{"formula": "Hf2TcRh", "sg": "No. 225", "xc": "DFT (r2SCAN)", "enthalpy of formation [eV per atom]": -0.83}
{"formula": "CsHBr2", "sg": "No. 123", "xc": "DFT (r2SCAN)", "magnetic moment per atom [Bohr magnetons per atom]": 0.00}
{"formula": "Cs2O", "sg": "Fm-3m", "xc": "DFT (r2SCAN)", "magnetic moment per atom [Bohr magnetons per atom]": 0.00}
{"formula": "SrAsBr", "sg": "No. 11", "xc": "hybrid DFT (HSE06)", "calculated electronic band gap [eV]": 0.66}
{"formula": "PaHfTc2", "sg": "No. 225", "xc": "DFT (PBEsol)", "thermal pressure coefficient at 300 K (PBEsol) [MPa/K]": 3.48, "magnitude of the PBEsol mean coefficient of linear thermal expansion α_L at 300 K [10⁻⁶/K]": 6.4}
{"formula": "IrOBr2", "sg": "No. 71", "xc": "DFT (r2SCAN)", "minimum ħω_p over polarizations [eV]": 2.04, "flat-surface solar absorptance [%]": 56, "negative of the ratio of the real to the imaginary part of the permittivity at 633 nm": 0.00, "reflectance R at λ = 633 nm [%]": 45, "visible light transmittance of a film 10 nm thick [%]": 79}
{"formula": "ordered CuTe0.25S0.75", "sg": "No. 166", "xc": "r²SCAN+rVV10", "magnetic moment per atom [Bohr magnetons per atom]": 0.00}
{"formula": "SrMg2N2", "sg": "P-3m1", "xc": "DD-r²SCANH with spin-orbit coupling", "calculated electronic band gap [eV]": 3.60}
{"formula": "pyrochlore Sn2Nb2O7", "xc": "DFT (r2SCAN)", "electron density-of-states effective mass [m_e]": 1.59, "electron effective mass in the lightest direction [m_e]": 1.11, "maximum directional electron effective mass [m_e]": 1.11, "vertical energy gap from the conduction band edge to the next band up [eV]": 0.00, "hole density-of-states effective mass [m_e]": 11.22, "hole effective mass in the lightest direction [m_e]": 4.59}
{"formula": "BaPtSe2", "sg": "No. 127", "case": "temperature: 300", "xc": "DFT (r2SCAN)", "four-phonon scattering rate of heat-carrying phonons normalized to their total rate at 300 K (Boltzmann equation, r2SCAN functional) [%]": 8, "phonon mean free path at 50% cumulative lattice thermal conductivity at 300 K (BTE, r2SCAN) [nm]": 20.0}
{"formula": "Ba2BiAlO6", "sg": "Fm-3m", "xc": "hybrid DFT (HSE06)", "enthalpy of formation [eV per atom]": -2.24}
{"formula": "Ac2MgZrO6", "sg": "No. 14", "xc": "DFT (PBEsol)", "magnetic moment per atom [Bohr magnetons per atom]": 0.00}
{"formula": "Hf2NCl2", "sg": "No. 164", "case": "wavelength: 633, thickness: 10", "xc": "PBEsol, from the optical spectrum", "ω_p,intra [eV]": 4.51}
{"formula": "CaAg2Si2", "sg": "No. 139", "xc": "DFT (PBE)", "magnetic moment per atom [Bohr magnetons per atom]": 0.00}
{"formula": "RBBF", "sg": "No. 167", "xc": "DFT (r2SCAN)", "mean atomic volume [Å³ per atom]": 12.5, "expt.": "RbBe2(BO3)F2 (C2): volume = 12.54 Å³/atom (diffraction)"}
{"formula": "cesium tantalate", "sg": "No. 63", "xc": "DFT (r2SCAN)", "crystallographic density D_x [g/cm³]": 5.55, "atomization energy per atom [eV per atom]": 6.07}
{"formula": "tantalum triselenide", "sg": "No. 11", "xc": "r²SCAN+rVV10", "crystallographic density D_x [g/cm³]": 7.94, "energy relative to competing phases [meV/atom]": -52, "atomization energy per atom [eV per atom]": 4.87, "DOS(E_F) [per eV per atom]": 0.15}
{"formula": "ordered K0.25Na1.75BeI4", "sg": "No. 6", "xc": "DFT (r2SCAN)", "calculated minimum vertical gap between the valence and conduction bands [eV]": 4.65, "calculated band gap with SOC [eV]": 4.37}
{"formula": "LiAgCrO4", "sg": "No. 148", "case": "non-spin-polarized", "xc": "r²SCAN+rVV10", "enthalpy of formation [eV per atom]": -1.63}
{"formula": "Ag2HgO2", "sg": "C2/c", "xc": "DFT (r2SCAN)", "crystallographic density D_x [g/cm³]": 8.25, "energy relative to competing phases [meV/atom]": 45, "atomization energy per atom [eV per atom]": 2.60}
{"formula": "ScAl3O6", "sg": "No. 1", "xc": "DFT (r2SCAN)", "magnetic moment per atom [Bohr magnetons per atom]": 0.00}
{"formula": "CsCuTiSe3", "sg": "No. 36", "case": "gap: own, wavelength: 589, thickness: 500", "xc": "r²SCAN+rVV10 with independent particles and r²SCAN+rVV10's gap, where absorption reaches 1 per μm", "remark": "by direct transitions alone, 0.10 eV above the indirect gap", "photon energy at which the absorption coefficient reaches 1 μm⁻¹ [eV]": 0.63}
{"formula": "LiCuAl5", "sg": "P4/mmm", "xc": "DFT (r2SCAN)", "crystallographic density D_x [g/cm³]": 3.06, "atomization energy per atom [eV per atom]": 3.45, "DOS(E_F) [per eV per atom]": 0.296}
{"formula": "Y2MgHfSb2", "sg": "No. 115", "xc": "DFT (r2SCAN)", "r2SCAN square-wire resistivity ρ (w = 8 nm, T = 300 K) [μΩ-cm]": 55.0}
{"formula": "Mg7Ge4", "sg": "No. 215", "xc": "DFT (r2SCAN)", "enthalpy of formation [eV per atom]": -0.18}
{"formula": "bismuth selenoiodide", "sg": "No. 11", "xc": "r²SCAN+rVV10", "enthalpy of formation [eV per atom]": -0.47, "expt.": "BiSeI (Pnma): formation enthalpy = -103 kJ/mol (at 298 K, by electromotive force measurements)"}
{"formula": "LiBeSb", "sg": "No. 186", "xc": "r²SCAN+rVV10", "mean atomic volume [Å³ per atom]": 16.8, "expt.": "volume = 16.78 Å³/atom (diffraction)"}
{"formula": "silicon pyrophosphate", "sg": "No. 14", "xc": "DFT (r2SCAN)", "calculated electronic band gap [eV]": 6.30}
{"formula": "double perovskite Ba2DyTaO6", "sg": "No. 87", "xc": "DFT (r2SCAN)", "remark": "4f moments left out", "magnetic moment per atom [Bohr magnetons per atom]": 0.00}
{"formula": "Al4CrO5(OH)5", "sg": "No. 36", "xc": "r²SCAN+rVV10", "mean atomic volume [Å³ per atom]": 8.1}
{"formula": "rubidium germanium bromide", "sg": "No. 33", "xc": "hybrid DFT (HSE06)", "calculated minimum vertical gap between the valence and conduction bands [eV]": 2.83}
{"formula": "LiIn2PS2", "sg": "I-4m2", "xc": "r²SCAN+rVV10", "calculated Kane energy parameter of the lowest vertical band-to-band transition [eV]": 4.20, "calculated energy of the absorption threshold above the fundamental gap [eV]": 0.11}